First-principles data

We ran r²SCAN on a neutral O vacancy in Ni2GaO4 (Fd-3m) and found that its total magnetic moment difference (cell with one vacancy minus perfect cell) is 0.00 μ_B.
We ran r2SCAN+rVV10 on a (1 0 1̄) slab of Te₃Tl₂ (C2/c, monoclinic) and found that its ionization potential (IP) is 4.8 eV.
When ordered Hg₀.₇₅Cd₀.₂₅Se (Pmn2₁, orthorhombic) is calculated with r²SCAN, the bulk modulus is 50 GPa.
When Ga₄Sb₂SnTe (I4̄2m, tetragonal) is calculated with HSE06, the Nv*K* for holes (HSE06) is 1.6, the smallest eigenvalue of the HSE06 hole effective mass tensor is 0.33 m_e, the HSE06 hole effective mass along the heaviest direction is 0.33 m_e, the minimum same-k energy spacing between the topmost valence band and the next near the valence band maximum in HSE06 is 0.00 eV, the assured valence-band Fermi surface complexity factor Nv*K* from HSE06 is 1.6 and the assured m*_DOS,h (HSE06) is 0.46 m_e.
When CuKS₄Tb₂ (Cmcm, orthorhombic) is calculated with r2SCAN+rVV10, the density ρ is 5.05 g/cm^3 and the decomposition energy (negative if stable) is -22 meV/atom.
We ran r2SCAN+rVV10 on BaLaSn (I4/mmm) and found that its modulus of rigidity is 19 GPa and its modulus of elasticity is 48 GPa.
When HfO₂ (Pca2₁, orthorhombic) is calculated with r²SCAN, the bulk modulus is 222 GPa. In the lab, HfO2 (PbCl2 type, Pnma) shows a bulk modulus of 340 GPa.
We ran r²SCAN on Al₂Te₆Zn₃ (R3, rhombohedral) and found that its formation energy from the elements is -0.6 eV/atom.
When 3R-MoSe2 (R3m) is calculated with QSGW, the computed energy gap is 1.4 eV. Experimentally, MoSe2 (R3m) has an optical gap of 1.54 eV (nanostructure, 1 layer, photoluminescence).
We ran r²SCAN on BaMg₆O₁₇P₄ (R3̄m, rhombohedral) and found that its computed band gap volume deformation potential is -4.98 eV, its bandgap shift per unit pressure is 39.0 meV per GPa and its computed volume deformation potential of the minimum direct band gap is -5.05 eV.
When a (101̄2) slab of N₃Sc₂Zr (P3̄m1, trigonal) is calculated with r²SCAN, the E_surf is 1.5 J/m^2.
When the (221) surface of ScZr2Si2 (P4/mbm) is calculated with r2SCAN+rVV10, the E_surf is 2.1 J/m^2.
We ran HSE06+D3 on In2GeS (I-42d) and found that its formation energy from the elements is -0.3 eV/atom.
When CaSi2O5 (P-1) is calculated with r2SCAN+U ΔSCF, scaled to measurement, the estimated lowest 4f→5d absorption energy of Ce³⁺ is 3.90 eV.
We ran HSE06 on C6O3N6 (P63/m) and found that its computed minimum direct band gap is 5.16 eV.
When a (2 0 1̄) slab of Ca₃NiSn₃ (C2/m, monoclinic) is calculated with r²SCAN (remark: on (20−1), next to Ca and Ni), the DFT-r2SCAN reaction barrier for H₂ dissociation from the adsorbed molecular precursor is 0.22 eV, the r2SCAN E_act for surface dissociation of H₂ (gas-phase initial state) is 0.13 eV, the dissociative chemisorption energy of H₂ with fragments on neighbouring sites at the r²SCAN level is -0.10 eV and the r²SCAN transition state energy for dissociative chemisorption of H₂ is 0.13 eV.